DFT results

PbS in Cmcm, No. 63 by r2SCAN + spin-orbit coupling (remark: The undoped crystal's own electrons and holes change the coefficient by 10 μV/K or more up to 10¹⁸ per cm³ at 900 K, and the second set's often at heavier doping and lower temperature too. Those values hang on the gap, and on giving electrons and holes the same relaxation time. r2SCAN usually makes a gap too narrow. HSE06 gives these bands a gap of 1.29 eV) -> Seebeck coefficient S_a of the undoped material at 600 K 602 μV/K, Seebeck coefficient S_a of the undoped material at 900 K 447 μV/K, thermopower S (undoped, b direction, 600 K) -1039 μV/K, thermopower S (undoped, b direction, 900 K) -769 μV/K, Seebeck coefficient S_c of the undoped material at 600 K 346 μV/K, Seebeck coefficient S_c of the undoped material at 900 K 236 μV/K
Sr2Ca3Bi2Cu4O12 in I4/mmm, No. 139 by r2SCAN+rVV10 -> formation energy per atom -1.94 eV per atom
RbTlSiS3 in C2/m by r2SCAN+rVV10 -> specific heat c_v at 298 K 0.324 J/g·K
CaSnF6 in Fm-3m, No. 225 by DFT-HSE06 -> optical dielectric constant 1.79, index of refraction 1.34, birefringence 0.000, sub-bandgap reflectance 0.021, electronic dipole polarizability 7.47 Å³ per formula unit
ZnIn2Te2S2 in P1, electrons by HSE06 + spin-orbit coupling -> Seebeck coefficient S at T = 900 K and doping concentration 1e+18 cm⁻³ -435 μV/K, Seebeck coefficient S at T = 900 K and doping concentration 1e+19 cm⁻³ -247 μV/K, Seebeck coefficient S at T = 900 K and doping concentration 1e+20 cm⁻³ -128 μV/K
hexagonal BaBr2 in P-62m, No. 189 by r2SCAN+rVV10 -> volume 33.4 Å3/atom; vs measured: BaBr2 (Pnma): volume 33.90 Å³/atom (diffraction)
BaAsS3 in P21/c, holes by HSE06 + spin-orbit coupling -> Seebeck coefficient S at T = 900 K and doping concentration 1e+18 cm⁻³ 777 μV/K, Seebeck coefficient S at T = 900 K and doping concentration 1e+19 cm⁻³ 578 μV/K, Seebeck coefficient S at T = 900 K and doping concentration 1e+20 cm⁻³ 380 μV/K, Seebeck coefficient S at T = 900 K and doping concentration 1e+21 cm⁻³ 177 μV/K
BaV3(BO3)4 in P1, No. 1 by PBEsol+U (remark: signs depend on the cell's orientation) -> piezoelectric modulus e21 -0.10 C/m², piezoelectric modulus e22 0.26 C/m², piezoelectric modulus e23 -0.40 C/m², piezoelectric modulus e24 -0.09 C/m², piezoelectric modulus e25 0.10 C/m², piezoelectric modulus e26 0.09 C/m²